Computed values

* ZB GaAs, (001) plane strained biaxially by -1.5%: MACE-MPA-0 (machine-learned potential) energy relative to the unstrained cell 2.987 meV/atom, mean in-plane stress, positive in tension -1.365 GPa
* trigonal MoZrHfN3 (P3m1): PET-OMat-S (machine-learned potential) shear modulus (Hill average) 89.73 GPa, Young's modulus (Hill average) 240.1 GPa, elastic constant C11 336.9 GPa, elastic constant C12 205.2 GPa, elastic constant C13 185.3 GPa, elastic constant C33 402.1 GPa
* beta-Ag2Te (P21/c): PBEsol volume 22 Å³/atom; vs observed: volume = 22.56 Å³/atom (297 K, diffraction)
* orthorhombic HfSi3O8 (Fmm2), at a pressure of 3 GPa: PBEsol volume 20 Å³/atom
* monoclinic ordered In0.8Al0.2P0.2As0.8 (Cm), (010) plane strained biaxially by -1%: PET-OMAD-S (machine-learned potential) volume 26 Å³/atom
* Ga6AsSb5 (Cm), +1.5% shear strain between [001] and [010]: r2SCAN (remark: doubtful: the gap is so narrow that the bands may be crossed or inverted) computed band gap 0.1 eV
* fcc LaH3, +0.5% uniaxial strain parallel to [110]: revPBE (remark: doubtful) density of states within about 0.2 eV of the Fermi level 0.020 states/eV per atom
* TiTaAl2 (C2/m): LDA (remark: without LO-TO splitting) top optical phonon 338 cm-1
* bcc Fe (Im-3m): EAM (force field) bulk modulus 166 GPa; vs observed: bulk modulus = 170 GPa (α)
* tetragonal GeBiSbS4 (I-4m2): LDA volume 23 Å³/atom
* CsRbClI (P4mm), -3.6% biaxial strain in the (001) plane, other dimensions held: PBEsol computed smallest direct gap 4.182 eV
* monoclinic ordered ZnGe0.5Si0.5N2 (P21): PBE lattice constant a 5.398 Å, lattice constant b 5.152 Å, lattice constant c 6.406 Å, density 5.359 g/cm³, mean distance to the nearest neighbour 1.857 Å, β of the conventional cell 90.27 °